Computed values

The (010) surface of CdHgS2 (Pmc21) (7.2 Å film) was studied in r²SCAN, where its surface energy equals 0.22 J/m2.
A (010) slab of hafnium niobium tungsten carbide (Hf2NbWC4) (C2/m) (7.9 Å slab) was studied in PBEsol, where its work function equals 3.66 eV.
Within PBEsol, Ba replacing Sr (Ba_Sr) in strontium platinum nickel oxide (Sr2PtNiO6) (R-3) (site fraction 1/6) is found to have a density of states within about 0.4 eV of the Fermi level of 0.699 states/eV per atom, a spin polarisation near the Fermi level of -15.37 %, a net spin moment of the cell of 3.554 μB and a largest spin moment on one atom of 1.472 μB.
Pb4S2Se (C2/m) was studied in HISS, where its computed band gap equals 0.00 eV.
Within r²SCAN, HfIrRhNi (Pmmm) is found to have a density of states within about 0.4 eV of the Fermi level of 0.804 states/eV per atom.
Within PBEsol, a neutral Ge-on-Co antisite (next to 11 Co and 1 Ge) in Co8Ge (I4/mmm) (27-atom cell) is found to have a density of states within about 0.4 eV of the Fermi level of 1.135 states/eV per atom, a spin polarisation near the Fermi level of -47.76 %, a net spin moment of the cell of 30.53 μB and a largest spin moment on one atom of 1.495 μB.
Br replacing S (Br_S) in a sheet of HfSTe (Br doping level: 8.33%) was studied in LDA, where its work function equals 4.94 eV.
Within HSE06, Ga replacing Cu (Ga_Cu) in wurtzite-stannite CZSiS (Ga doping level: 25%) is found to have a computed widest gap near the Fermi level of 2.080 eV and a computed gap between filled and empty levels of 2.080 eV. Experimentally, undoped Cu2ZnSiS4 (orthorhombic, wurtzite-derived, Pmn21) has a band gap of 3.25 eV.
Cu replacing Li (Cu_Li) in ferroelectric lithium metaniobate (R3c) (Cu doping level: 7.14%) was studied in HSE06, where its computed widest gap near the Fermi level equals 3.027 eV and its computed gap between filled and empty levels equals 3.027 eV. When undoped LiNbO3 (R3c) is measured, the optical gap is 3.72 eV (single crystal, nominally pure, congruent composition (Li-deficient), optical transmission edge).
Within r2SCAN+rVV10, Pd replacing Si (Pd_Si) in dizirconium silicide (I4/mcm) (site fraction 1/8) is found to have a substitution energy of 1.60 eV.
Within PBEsol, a (010) slab of cesium gold phosphide (CsAu2P) (Cmcm) (14.4 Å slab) is found to have an ionization energy of 3.42 eV.
Within HSE06, lanthanum hafnium oxide (La2HfO5) (C2/c) is found to have a lattice constant a of 11.73 Å, a lattice constant b of 5.611 Å, a lattice constant c of 7.868 Å and a β of the conventional cell of 110.4 °.
A (11-20) slab of hafnium zirconium carbide (HfZrC) (P3m1) (8.2 Å slab) was studied in v2-sregTM, where its work function equals 3.29 eV.
Within HSE06, N substituting for O (next to 2 Sb and 1 Sc) in ScSbO4 (C2/c) (1 in 16) is found to have a substitution energy of 4.87 eV.
Within r²SCAN, a (110)-cut slab of calcium zinc germanide (Ca5Zn4Ge) (about 10 Å thick, orientation given in the ordered crystal's axes, with lithium in place of the outermost calcium) is found to have a computed band gap of 0.00 eV.
A neutral Mg vacancy (V_Mg) (site 1 of 2) in magnesium hafnium tantalum nitride (Mg3Hf2TaN6) (C2/m) (36-site supercell, all Δμ = 0 relative to the elemental phases) was studied in HSE06 (remark: doubtful: it includes the strain energy of another functional's geometry), where its formation energy equals 1.45 eV.
Within SCAN+rVV10, a (100) slab of titanium silicide (Ti2Si) (I4/mcm) (15.2 Å slab) (remark: doubtful: it includes the strain energy of another functional's geometry) is found to have a surface energy of 3.06 J/m2.
Within HSE12, a (11-20) slab of magnesium lanthanum tin oxide (MgLa2SnO6) (R-3) (11.4 Å slab) is found to have an electron affinity of 2.42 eV.
magnesium copper arsenide (MgCuAs) (P63mc) was studied in PET-OMAD-S (machine-learned potential), where its volume equals 16.2 Å³/atom. Experiment gives MgCuAs (P4/nmm) a volume of 16.31 Å³/atom (diffraction).
Within HSE12, a (100) slab of strontium tin sulfide (SrSnS2) (Pmn21) (10.4 Å slab) is found to have a computed band gap of 1.18 eV.
magnesium vanadium oxide (MgVO3) (Cmcm) was studied in optB88-vdW+U, where its largest spin moment on one atom equals 1.026 μB.
Within SG4, a (11-20) slab of thallium cadmium indium bromide (TlCdInBr6) (P312) (3.5 Å slab) (remark: doubtful: it includes the strain energy of another functional's geometry) is found to have a surface energy of 0.06 J/m2.
The neutral Li interstitial (Li_i) in half-Heusler GeIrNb (24-site supercell, all Δμ = 0 relative to the elemental phases) was studied in OFR2 (remark: doubtful: it includes the strain energy of another functional's geometry), where its formation energy equals 0.31 eV.
Within BEEF-vdW, a (10-10)-cut slab of Mg6MnGa2 intermetallic (approximately 14 Å thick, indexed in the unit cell of the ordered structure) (remark: not the ground state) is found to have a density of states within about 0.2 eV of the Fermi level of 0.598 states/eV per atom, a spin polarisation near the Fermi level of -35.78 % and a largest spin moment on one atom of 3.359 μB.